Computed values

Task: estimate the r²SCAN+rVV10 result for BaFe2Se4 (I4/m, #87).
Answer: formation energy per atom -1.0 eV per atom

Task: estimate the HSE06+D3 result for Cr2TaO6 (P21, #4).
Answer: volume per atom 10 A^3/atom

Task: estimate the DFT (r2SCAN) result for Si7O2N7H3 (P1).
Answer: formation energy per atom -1.3 eV per atom

Q: What does the learned potential PET-MAD, at its own relaxed structure and not DFT's give for KBiF6 (C2/c, #15)?
A: The equilibrium volume predicted by a machine-learned interatomic potential is 19.80 A^3/atom, the MLIP formation energy (MLIP-relaxed structures) is -2.371 eV per atom and the formation energy with respect to competing phases, with relaxations and energies from the same ML interatomic potential is 23 meV per atom.
Experiment gives KBiF6 (P-4c2) a volume of 17.33 Å³/atom (diffraction).

Task: estimate the r²SCAN+U result for AgCoF3 (P21/m, #11).
Answer: theoretical minimum direct band gap 2.05 eV

Q: What does DFT (PBE) give for Ta2SiO7 (F222, #22)?
A: The calculated density is 5.66 g/cm^3, the energy above the convex hull of competing phases is 62 meV per atom and the cohesive energy per atom is 7.03 eV per atom.

Task: estimate the r²SCAN+U result for RbNaFeO3 (Cmcm, #63).
Answer: magnetic moment per atom 0.0 Bohr magnetons per atom

Task: estimate the DFT (r2SCAN) result for Ta4MnFeB4 (P4/mnc).
Answer: magnetic moment per atom 0.0 Bohr magnetons per atom